- NaLi<sub>5</sub>Bi<sub>2</sub> (P3m1, trigonal): HSE06 computed VBM–CBM gap 1.0 eV
- ScBi<sub>2</sub>AlO<sub>6</sub> (R3, rhombohedral): LDA CBM effective mass 0.97 m_e
- zinc-blende SiGe (F-43m): PBE volume 22 Å^3/atom
- GaIn<sub>3</sub>O<sub>6</sub> (R-3, rhombohedral): SevenNet-l3i5 (machine-learned potential) incompressibility 122 GPa
- fluorite CaF<sub>2</sub>: PBE static ε<sub>r</sub> 9 [experiment: static permittivity 6.76 (at 100 kHz)]
- La<sub>5</sub>YO<sub>9</sub> (R3, rhombohedral): LDA (remark: doubtful) direction-averaged hole mass m<sub>h</sub> (harmonic mean) 2.188 m_e
- In<sub>4</sub>PAs<sub>3</sub> (P-43m, cubic): HSE06 computed smallest direct gap 0.435 eV
- rock-salt BaS (Fm-3m): revTPSS volume 33 Å^3/atom [experiment: volume 32.58 Å³/atom (diffraction)]
- scheelite-type LuVO4 (I41/a): PBEsol direction-averaged hole mass m<sub>h</sub> (harmonic mean) 1.999 m_e
- anatase HfO2 (I41/amd), -0.5% biaxial strain in the (001) plane: vdW-DF (remark: doubtful) direction-averaged hole mass m<sub>h</sub> (harmonic mean) 1.918 m_e
- Ba<sub>3</sub>ZrTi<sub>2</sub>O<sub>9</sub> (Amm2, orthorhombic), uniaxial strain ε = -3% along [100]: PBE CBM effective mass 0.87 m_e
- ZnIn<sub>4</sub>SiN<sub>6</sub> (Cm, monoclinic): SevenNet-0 (machine-learned potential) (remark: without LO-TO splitting) highest optical phonon frequency at Γ 727 cm-1
- Cs<sub>3</sub>Rb<sub>2</sub>Br<sub>2</sub>I<sub>3</sub> (I4/mmm, tetragonal), uniaxial strain ε = +0.8% along [001]: PBEsol CBM effective mass 0.36 m_e
- PbCd<sub>2</sub>SSe<sub>2</sub> (Imm2, orthorhombic): WC (remark: doubtful) direction-averaged hole mass m<sub>h</sub> (harmonic mean) 1.270 m_e
- In<sub>2</sub>Ga<sub>3</sub>Al<sub>3</sub>N<sub>8</sub> (Pm, monoclinic), -1% equibiaxial strain in (001): HSE06@PBE computed VBM–CBM gap 2.2 eV
- TaNbC (P3m1, trigonal), uniaxial strain ε = -1.2% along [1-100]: PBE electronic DOS in a window of about ±0.4 eV centered on the Fermi energy 0.368 states/eV per atom, strain-induced change in total energy 2.136 meV/atom, σ<sub>uniaxial</sub> (tensile > 0) -3.936 GPa